TaSbO5 [Cmmm] by SevenNet-l3i5 (machine-learned potential) => transverse wave speed c_T in a polycrystalline solid 3.375 km/s, elastic-constant Debye temperature T_D 465.8 K
elemental silicon-III by PET-OMat-S (machine-learned potential) => transverse wave speed c_T in a polycrystalline solid 4.485 km/s, elastic-constant Debye temperature T_D 560.9 K [lab value: Debye temperature = 517 K (polycrystal, calorimetric, low-temperature heat capacity); Si (Fd-3m): transverse speed of sound = 5420 m/s (average value)]